Simulation summary

DFT-r2SCAN gives tetragonal Pd₄AgTl₃ (P4/mmm, No. 123) a ΔH_f of -0.15 eV per atom.
DFT-r2SCAN gives LiY2CuSe4 (Pmn21) a net magnetic moment μ of 0.00 Bohr magnetons per atom.
DFT-r2SCAN gives the (0001) facet of trigonal Zr₂CSb₂ (P3̄m1, No. 164) a r2SCAN-calculated fluorine adsorption energy ΔE_F of 0.26 eV.
DFT-r2SCAN gives tetragonal MnGeO₄ (P4/m, No. 83) a cell volume per atom of 11.3 A^3/atom.
r2SCANh predicts that triclinic Ca₁₆La₇BeSb₈O₄₈ (P1, No. 1) has a cell volume per atom of 13.8 A^3/atom.
r2SCAN+U+rVV10 predicts that the (311) surface of Li2MoO4 (Fd-3m) has a surface energy σ of 0.81 J/m^2.
DFT-r2SCAN gives a neutral S vacancy defect (Vac_S) in tetragonal NaBa₄SiS₄ (I4̄, No. 82) (S-rich regime) a formation energy E_f of 4.90 eV.
When KRuO4 (I41/a) is measured, the volume is 17.03 Å³/atom (diffraction). DFT-r2SCAN predicts that scheelite-type KRuO₄ has a cell volume per atom of 16.8 A^3/atom.
DFT-r2SCAN predicts that the (111̄) facet of monoclinic AgAuSe (C2/m, No. 12) has an IP of 5.25 eV.
DFT-r2SCAN predicts that orthorhombic Gd₂O₂(CO₃) (Cmcm, No. 63) has a modulus of rigidity of 54 GPa and a Young's modulus E of 142 GPa.
DFT-r2SCAN predicts that tetragonal BaCu₂Se₂ (I4/mmm, No. 139) has a net magnetic moment μ of 0.00 Bohr magnetons per atom.
DFT-r2SCAN gives the (0001) surface of TiVO3 (R-3) a surface energy σ of 1.55 J/m^2.
DFT-r2SCAN gives orthorhombic Pd₂CuB (Pnma, No. 62) a crystallographic density D_x of 10.00 g/cm3, a decomposition energy ΔE_d (compound minus competing phases) of 68 meV per atom, an E_coh per atom of 4.72 eV per atom and an electronic density of states at the Fermi level N(E_F) of 0.36 per eV per atom.
DFT-r2SCAN predicts that the (100) facet of orthorhombic LuInF₆ (Pmn2₁, No. 31) has a surface energy σ of 0.46 J/m^2.
DFT-r2SCAN gives orthorhombic Ni₅GeSb (Cmcm, No. 63) a bulk modulus B of 61 GPa.
r2SCAN with spin-orbit coupling predicts that tetragonal CsBe₂Al₂SbTe₄ (P4̄2₁m, No. 113) has a Rashba contribution to the spin texture at the conduction band edge (r2SCAN) of 0.00 %, a single-axis share of the spin texture at the conduction band minimum in r²SCAN of 50 %, a r2SCAN overall share of conduction-band-edge spins along a single axis of 50 % and a r2SCAN VBM valley splitting of 0.000 meV.
DFT-r2SCAN predicts that Sc3WRe5 (R-3m) has a cell volume per atom of 17.3 A^3/atom.
DFT-r2SCAN gives cubic ThNpO₄ (Fd3̄m, No. 227) a cell volume per atom of 14.0 A^3/atom.
DFT-r2SCAN gives monoclinic UPt₇Hg₂ (C2/m, No. 12) a max. atomic moment of 1.13 Bohr magnetons, a spontaneous magnetization of 0.00 T, an abs((N_↑ − N_↓)/(N_↑ + N_↓)) at E_F of 0.00 % and a ferromagnetic stabilization energy relative to the lowest competing magnetic order of -8 meV per magnetic atom.
DFT-r2SCAN predicts that orthorhombic Pd₁₃Tl₃ (Pmm2, No. 25) has a modulus of rigidity of 34 GPa and a Young's modulus E of 95 GPa.
r2SCAN+rVV10 predicts that orthorhombic Cs₂WO₄ (Pnma, No. 62) has a bulk modulus B of 26 GPa.
DFT-HSE06 gives SrBi2O4 (C2/m) a computed energy band gap of 3.71 eV.
DFT-PBEsol gives trigonal Hf₅Ta₂C₆O₂ (P3̄m1, No. 164) a crystallographic density D_x of 12.03 g/cm3, a decomposition energy ΔE_d (compound minus competing phases) of 80 meV per atom and an electronic density of states at the Fermi level N(E_F) of 0.17 per eV per atom.
DFT-r2SCAN gives monoclinic MgCd₂ZnS₄ (Pc, No. 7) a cell volume per atom of 23.1 A^3/atom.
DFT-r2SCAN gives the (0001) surface of Zr9C3As4N3 (R3m) a surface energy σ of 0.04 J/m^2.
DFT-HSE06 gives cubic ZrPtPb (F4̄3m, No. 216) a computed energy band gap of 1.11 eV.
DFT-r2SCAN predicts that the (110) surface of Ca2MgMoO6 (P-1) has a surface energy σ of 0.76 J/m^2.
In experiments on Cd0.5Zn0.5S0.5Se0.5 (wurtzite, P63mc), the band gap is 2.43 eV (film, 300 K, optical transmission). DFT-r2SCAN predicts that orthorhombic CdZnSeS (P222, No. 16) has a computed energy band gap of 1.52 eV.
DFT-r2SCAN gives orthorhombic BaMg₂N₂ (Pnma, No. 62) a crystallographic density D_x of 4.72 g/cm3, a decomposition energy ΔE_d (compound minus competing phases) of 90 meV per atom and an E_coh per atom of 3.75 eV per atom.
DFT-r2SCAN predicts that the (011) facet of triclinic La₁₆YIr₁₅O₄₈ (P1̄, No. 2) (remark: may be polar) has a surface energy σ of 1.53 J/m^2.
DFT-PBEsol predicts that the (21̄1̄4) facet of trigonal NaLiHfZr₃N₆ (P3₁12, No. 151) has an IP of 3.99 eV.
DFT-HSE06 gives rhombohedral TlFe(BO₃)₂ (R3̄, No. 148) a cell volume per atom of 10.1 A^3/atom.